DFT results

We ran PET-MAD-S 1.6 (machine-learned potential) on Mg$_3$Zn$_3$S$_2$Se$_4$ [P3m1] and found that its K$_0$ is 57 GPa.
We ran PET-OMAD-S+D3(BJ) (machine-learned potential) on Al$_2$GaTe$_3$ [C2/m] and found that its lowest Γ-point phonon frequency excluding acoustic modes (imaginary reported as negative) is 39.87 cm-1.
We ran PET-MAD-S 1.6 (machine-learned potential) on Rb$_2$LiGaF$_6$ [Fm$\bar{3}$m] and found that its shear modulus (VRH average) is 20.28 GPa, its polycrystalline Young's modulus (Hill) is 53.51 GPa, its elastic stiffness constant C$_{11}$ is 58.22 GPa, its elastic stiffness constant C$_{12}$ is 45.05 GPa, its elastic stiffness constant C$_{44}$ is 41.08 GPa and its ν (Hill average) is 0.320.
We ran GGA-PBEsol on Au4InSb3 [Cmmm] (+1.5% biaxial strain in the (010) plane) and found that its DOS near E$_F$ (about ±0.2 eV) is 0.445 states/eV per atom, its E$_{strain}$ is 6.091 meV per atom and its direction-averaged in-plane stress σ$_{ip}$ (positive for tension) is 2.751 GPa.
We ran HSE on Cd$_3$Se$_2$Te [P3m1] and found that its electron effective mass m* is 0.10 m0.
We ran r²SCAN on LaTiNi2Ge2 [P-3m1] and found that its lattice parameter a is 4.109 Å, its cell length c is 7.106 Å, its mass per unit volume is 7.184 g/cc and its average nearest-neighbour interatomic distance is 2.563 Å.
We ran WC on GaSc$_3$N$_3$As [P3m1] and found that its atomic volume is 16.0 Å³/atom.
We ran GGA-PBEsol on ThRhP [F$\bar{4}$3m] (remark: doubtful: the cell is unstable against strain in DFT) and found that its elastic stiffness constant C$_{11}$ is 199.6 GPa, its elastic stiffness constant C$_{12}$ is 111.5 GPa and its elastic stiffness constant C$_{44}$ is -8.33 GPa.
We ran BEEF-vdW on Sc$_4$IrNi$_2$Zn [R$\bar{3}$m] and found that its DOS near E$_F$ (about ±0.2 eV) is 0.648 states/eV per atom.
We ran TASK on ZnHF [Pmn21] (on the lattice of MgHF) and found that its calculated direct gap E$_g$,dir is 4.315 eV.
We ran r²SCAN on rock salt mercury sulfide [Fm$\bar{3}$m] and found that its atomic volume is 21.2 Å³/atom. Experiment gives HgS (F-43m) a volume of 25.05 Å³/atom (diffraction).
We ran PBEsol+DMFT on CoFe [P-3m1] and found that its long-time d-shell moment in the paramagnet (maximum over sites) is 2.194 μ_B and its largest unscreened (instantaneous) d-shell local moment is 2.553 μ_B.
We ran PET-OMat-S (machine-learned potential) on Fe$_8$Co$_3$Pt$_2$Ni$_3$ [Amm2] (biaxial ε$_∥$ = +0.8%, (100) plane) and found that its E$_{strain}$ is 1.439 meV per atom and its direction-averaged in-plane stress σ$_{ip}$ (positive for tension) is 2.354 GPa.
When PbTeWO6 [P3] is calculated with WC, the formation energy per atom is -1.61 eV/atom.
We ran MGGAC on UCoP$_2$ [P4/nmm] (+3% [001] uniaxial strain) (remark: doubtful) and found that its calculated band-gap energy is 0.00 eV.
When Ni$_3$B$_2$ [Immm] (under uniaxial strain of +2% in the [001] direction, other dimensions fixed) is calculated with r²SCAN, the average nearest-neighbour interatomic distance is 1.971 Å, the smallest first-neighbour distance of nickel is 2.018 Å and the longest Ni bond length in the first coordination shell is 2.772 Å.
When K$_3$BiAs$_6$Se$_{12}$ [P$\bar{3}$] is calculated with MS1, the electron effective mass m* is 0.38 m0.
When Li2N2C2SO [Pm] is calculated with HSE06+BSE, the electron–hole binding energy of the lowest direct excitonic state is 2.599 eV, the spectral position of the lowest-energy bright exciton is 4.439 eV and the index of refraction n at a wavelength of 589 nm accounting for electron-hole attraction is 1.830.
When ordered Ba$_{0.5}$Sr$_{0.5}$GaH$_5$ [Imm2] is calculated with r²SCAN, the formation energy per atom is -0.30 eV/atom.
We ran HSE on RbYbSe$_2$ [P6$_3$/mmc] (remark: 4f levels left out) and found that its calculated band-gap energy is 2.89 eV.
We ran GGA-PBEsol on TiTa2NiSi4 [Pmm2] (at 3 GPa) and found that its lattice parameter a is 3.389 Å, its b-axis lattice constant is 7.370 Å, its cell length c is 4.488 Å, its mass per unit volume is 8.604 g/cc and its average nearest-neighbour interatomic distance is 2.477 Å.
When U$_4$Ir$_4$TlIn [P4/m] is calculated with CHGNet 0.3.0 (machine-learned potential), the atomic volume is 21.4 Å³/atom.
We ran GGA-PBEsol on Zr$_3$Pt$_3$Ge$_2$Si [P$\bar{6}$2m] and found that its formation energy per atom is -1.07 eV/atom.
When perovskite lanthanum indate is calculated with r²SCAN, the atomic volume is 14.1 Å³/atom. Experiment gives it a volume of 13.97 Å³/atom (295 K, diffraction).